Simulation summary

Measurements on InGaP2 (alloy, F-43m) find a band gap of 1.9 eV (295 K). HSE06 predicts that InGaP2 (No. 65) has a calculated bandgap of 0.00 eV.
r2SCAN gives CNH6F (R3m) a calculated bandgap of 6.71 eV.
TM predicts that Mg2ZnAs2 (No. 72) (+3% uniaxial strain parallel to [001]) has a calculated bandgap of 0.00 eV.
PBEsol gives MgPb2ZnS4 (I-4) (at 4 GPa) a calculated bandgap of 1.06 eV.